r2SCAN predicts that WMoO4 (P-421m) has a volume of 11.1 Å³ per atom.
r2SCAN gives GeBiSbSe4 (I-4m2) a volume of 27.1 Å³ per atom.
PBE predicts that cubic RbPbBr$_{3}$ has a volume of 42.7 Å³ per atom.
LDA gives hexagonal LaHg$_{2}$ (P6/mmm) a volume of 24.4 Å³ per atom. Experimentally, LaHg2 (P6/mmm) has a volume of 25.83 Å³/atom (diffraction).
r2SCAN gives Hf4TiC5 (Immm) (+0.8% biaxial strain in the (100) plane) a volume of 12.2 Å³ per atom.
PBEsol gives orthorhombic CuAlNBr (I2$_{1}$2$_{1}$2$_{1}$) a volume of 16.2 Å³ per atom.
PBEsol predicts that monoclinic Na$_{3}$Fe$_{3}$GeO$_{8}$ (P2/m) has a volume of 10.8 Å³ per atom.
PBE predicts that tetragonal PbSrNb$_{2}$O$_{6}$ (P4/mmm) ((001) biaxial strain, ε = +1.2%) has a volume of 13.7 Å³ per atom.
PET-OMat-S (machine-learned potential) gives hexagonal MgB$_{2}$ a volume of 9.6 Å³ per atom. As measured, it has a volume of 9.68 Å³/atom (diffraction).
PBEsol gives Na2AgI3 (P-3m1) (+1.6% biaxial strain in the (0001) plane) a volume of 31.1 Å³ per atom.
PET-MAD-S 1.6 (machine-learned potential) gives rhombohedral Bi (R-3m) a volume of 36.8 Å³ per atom. Experiment gives Bi (R-3m) a volume of 35.38 Å³/atom (diffraction).
r2SCAN predicts that cubic TiTaRuCu (F$\bar{4}$3m) has a volume of 15.0 Å³ per atom.
r2SCAN gives monoclinic ordered Sc$_{0.75}$Al$_{0.25}$N (C2/m) a volume of 10.6 Å³ per atom.
SevenNet-0 (machine-learned potential) gives tetragonal CsKNO$_{8}$I (I$\bar{4}$m2) a volume of 19.0 Å³ per atom.
WC predicts that trigonal Cd$_{6}$S$_{5}$Se (P3m1) has a volume of 25.2 Å³ per atom.
MACE-MPA-0 (machine-learned potential) predicts that rhombohedral ordered Cd$_{0.25}$Zn$_{0.75}$S$_{0.5}$Se$_{0.5}$ (R3m) has a volume of 23.4 Å³ per atom.
rigid-ion Morse (force field) predicts that trigonal Mg$_{2}$ZnO$_{3}$ (P$\bar{3}$m1) ((0001) biaxial strain, ε = +3%) has a volume of 9.8 Å³ per atom.
rev-vdW-DF2 gives hexagonal TiMoTe$_{4}$ (P$\bar{6}$m2) a volume of 26.1 Å³ per atom.
PBE predicts that monoclinic LaYRu$_{4}$P$_{4}$ (C2/m) has a volume of 16.4 Å³ per atom.
PET-OMAD-S (machine-learned potential) gives rhombohedral YZnPO (R$\bar{3}$m) ((10$\bar{1}$0) biaxial strain, ε = +0.8%) a volume of 16.2 Å³ per atom.
rev-vdW-DF2 gives monoclinic ordered PtSe$_{1.75}$Te$_{0.25}$ (Cm) ((001) biaxial strain, ε = -2.4%) a volume of 20.5 Å³ per atom.
PBE predicts that B2Al5P2As5 (R3m) has a volume of 20.1 Å³ per atom.
PBE gives ZrSi2O6 (C222) (at 3 GPa) a volume of 16.9 Å³ per atom.
PET-OMat-S+D3(BJ) (machine-learned potential) gives trigonal ScInGa$_{2}$O$_{6}$ (P3m1) ((0001) biaxial strain, ε = +1%) a volume of 11.9 Å³ per atom.
PBEsol gives CaPbNb2O6 (Amm2) (-3% uniaxial strain along [100]) a volume of 12.6 Å³ per atom.
LDA gives PdWTe4 (P-3m1) a volume of 25.0 Å³ per atom.
MACE-MPA-0 (machine-learned potential) predicts that tetragonal SrMgH$_{4}$ (P4/mmm) has a volume of 12.6 Å³ per atom.
r2SCAN+D3(BJ) gives SnCl4 (P2/c) (+0.8% biaxial strain in the (001) plane) a volume of 26.9 Å³ per atom.
PBEsol predicts that Ni2Ge (Pnma) has a volume of 11.6 Å³ per atom.
PET-OMat-S (machine-learned potential) gives CaHfNi10 (P6/mmm) a volume of 13.1 Å³ per atom.
SevenNet-l3i5 (machine-learned potential) gives rhombohedral MgScGaO$_{4}$ (R3m) a volume of 11.6 Å³ per atom.
MACE-MPA-0 (machine-learned potential) predicts that orthorhombic Fe$_{2}$Pt$_{3}$Ni$_{3}$ (Cmmm) (uniaxial strain ε = -3% along [010]) has a volume of 13.1 Å³ per atom.